In experiments on LaB6 (Pm-3m), the volume is 10.26 Å³/atom (diffraction). According to DFT-PBE, LaB6 (No. 221) has a V/N of 10.2 Å³ per atom.